Simulation summary

tetragonal Ce2TeS in P4/mmm (+0.5% biaxial strain in the (100) plane) was studied in PBEsol, where its lattice constant c equals 5.995 Å, its density equals 6.858 g/cm³, its mean distance to the nearest neighbour equals 2.980 Å, its shortest distance from S to its first shell of neighbours equals 2.980 Å, its longest distance from S to its first shell of neighbours equals 2.998 Å and its strain normal to the (100) plane equals -0.376 %.
Within LDA, tetragonal In2AlN3 in I-4m2 is found to have an elastic constant C13 of 134.4 GPa, an elastic constant C33 of 199.8 GPa, an elastic constant C44 of 94.42 GPa, a Poisson's ratio (Hill average) of 0.316, a Vickers hardness (empirical estimate) of 9.949 GPa and a longitudinal speed of sound in a polycrystal of 6.301 km/s.
trigonal WMoS3Te in P3m1 (-3% biaxial strain in the (0001) plane) was studied in GW (G0W0 from LDA), where its computed band gap equals 1.06 eV.
orthorhombic Mn2PtNi5 in Cmmm was studied in MACE-MPA-0 (machine-learned potential) (remark: without LO-TO splitting), where its highest zone-center phonon equals 259 cm-1.
orthorhombic WMo3Se8 in Imm2 was studied in LDA, where its computed band gap equals 0.82 eV.
BSb in Fmm2 was studied in rev-vdW-DF2, where its volume equals 23.2 Å³/atom.
monoclinic CuIn2Al3O8 in Cm (+1.6% biaxial strain in the (001) plane, other dimensions held) was studied in PBE, where its magnetic moment equals 0.01 μB/atom.
tetragonal LaNi2PbSi in I4mm was studied in r2SCAN, where its formation energy equals -0.51 eV/atom.
L12 Pd3Fe was studied in WC, where its magnetic moment equals 1.08 μB/atom. As measured, Pd3Fe (Pm-3m) has a saturation moment per atom of 1.09 μB (experimental moment per formula unit).
tetragonal LiVBr4 in I41md was studied in PBE (remark: doubtful), where its density of states within about 0.4 eV of the Fermi level equals 0.525 states/eV per atom and its spin polarisation near the Fermi level equals 99.98 %.
CdAs2O6 in P-31m was studied in PET-OMat-S (machine-learned potential), where its lowest optical phonon at the zone centre (negative if imaginary) equals 123.6 cm⁻¹.
orthorhombic Ca3Ga8 in Immm was studied in PBEsol, where its volume equals 20.8 Å³/atom.
Within PBEsol, cubic ZnMn2Te4 in Fd-3m is found to have a density of states within about 0.4 eV of the Fermi level of 0.446 states/eV per atom, a spin polarisation near the Fermi level of 50.77 % and a largest spin moment on one atom of 3.732 μB.
Within PBEsol, tetragonal BaCaHf2O6 in P4/mmm is found to have a formation energy of -3.38 eV/atom.
Within PBE+D3(BJ), 2H-WSe2 (+3.6% biaxial strain in the (0001) plane) is found to have a strain normal to the (0001) plane of -1.316 %.
rhombohedral BiInS3 in R3c was studied in PBEsol, where its formation energy equals -0.47 eV/atom.
trigonal Hf3SnS8 in P-3m1 was studied in r2SCAN+rVV10, where its computed band gap equals 1.32 eV.
Within PET-OMat-S (machine-learned potential), InAlSb2 in Cm (+1% biaxial strain in the (100) plane) is found to have a volume of 26.4 Å³/atom.
bcc Ru was studied in PBE, where its volume equals 14.2 Å³/atom. In experiments on Ru (P63/mmc), the volume is 13.57 Å³/atom (diffraction).
Within r2SCAN+D3(BJ), monoclinic Mo2SSe2Te in Cm is found to have a formation energy of -0.70 eV/atom.
Within GLLB-SC, cubic KO4Cl in F-43m (at 3 GPa) is found to have a computed band gap of 9.47 eV. In the lab, KO4Cl (Pnma) at ambient pressure shows a band gap of 6.0 eV (approximate value).
Within LDA, trigonal GaBPSb in P3m1 (+0.8% biaxial strain in the (10-10) plane) is found to have a lowest optical phonon at the zone centre (negative if imaginary) of 76.70 cm⁻¹.
Within PET-OMat-S (machine-learned potential), Sc5Al2N7 in C2/m is found to have a lowest optical phonon at the zone centre (negative if imaginary) of 115.3 cm⁻¹.
rhombohedral LaGaIn2O6 in R3 was studied in PBE, where its density equals 6.763 g/cm³, its mean distance to the nearest neighbour equals 2.093 Å, its lattice constant a equals 5.577 Å, its lattice constant c equals 14.61 Å and its mean distance from the In site to its 6 nearest neighbours equals 2.222 Å.
cubic Fe7Pd in Im-3m was studied in EAM (force field), where its bulk modulus equals 176 GPa.
Within LDA, orthorhombic SiSn in Pmma (remark: doubtful: it includes the strain energy of another functional's geometry) is found to have a formation energy of 0.15 eV/atom.
tetragonal Pb2HfTiO6 in P4/mmm was studied in LDA, where its formation energy equals -2.77 eV/atom.
PbGe7 in P3m1 was studied in PBEsol, where its volume equals 24.9 Å³/atom.
Cu3TaSe2S2 in Cmm2 (-1% biaxial strain in the (001) plane) was studied in PBEsol, where its volume equals 20.6 Å³/atom.
tetragonal BiFeO2S in P4mm was studied in PBE (remark: not the ground state; doubtful), where its density of states within about 0.2 eV of the Fermi level equals 0.249 states/eV per atom and its spin polarisation near the Fermi level equals -33.00 %.
TiGeSi2O8 in Immm (+2% biaxial strain in the (100) plane, other dimensions held) was studied in PBEsol, where its hole mass (harmonic mean over directions) equals 1.633 m_e, its energy relative to the unstrained cell equals 10.93 meV/atom and its mean in-plane stress, positive in tension equals 9.418 GPa.
Within PBE+D3(BJ), trigonal Li4ClI3 in P3m1 is found to have a volume of 27.7 Å³/atom.